Simulation summary

- silicon (dopant: gallium, concentration: 10^19.15 atoms/cm³, growth temperature: 700 °C): VASP (PBEsol with hybrid band edges) log10 of the holes per cm³ 19.15, log10 of the compensating charge per cm³ 13.66, supersaturation 0.0950 eV
- orthorhombic BaZn₂Si₂O₇ [Cmcm, orthorhombic]: DFT (r2SCAN) volume 14.0 Å³/atom [experimental value: BaZn2Si2O7 (Cmc21): volume 13.93 Å³/atom (diffraction)]
- Na2ThP2 [P-3m1]: DFT (r2SCAN) calculated least direct gap 1.95 eV
- V₂AlC MAX phase (10-12) surface: r²SCAN+rVV10 surface energy 2.91 J/m2
- TiV2Os5Ge2 [R-3m]: a learned potential, on a structure that the potential relaxed and DFT didn't volume by a learned potential, on a structure that it relaxed and DFT didn't 13.72 Å³ per atom, formation energy by a learned potential, on a structure that it relaxed and DFT didn't -0.252 eV per atom, energy above rivals by a learned potential, on a structure that it relaxed and DFT didn't 45 meV per atom
- cubic RuBe₂H₆ [Fm-3m, cubic]: a learned potential, on a structure that the potential relaxed and DFT didn't volume by a learned potential, on a structure that it relaxed and DFT didn't 5.98 Å³ per atom, formation energy by a learned potential, on a structure that it relaxed and DFT didn't 0.145 eV per atom, energy above rivals by a learned potential, on a structure that it relaxed and DFT didn't 288 meV per atom
- VW [P4/nmm], (001) surface: DFT (PBE) surface energy 3.08 J/m2
- orthorhombic LaThNi₂Cu₂ (011) surface [Imm2, orthorhombic]: RPBE adsorption energy of N by RPBE -1.01 eV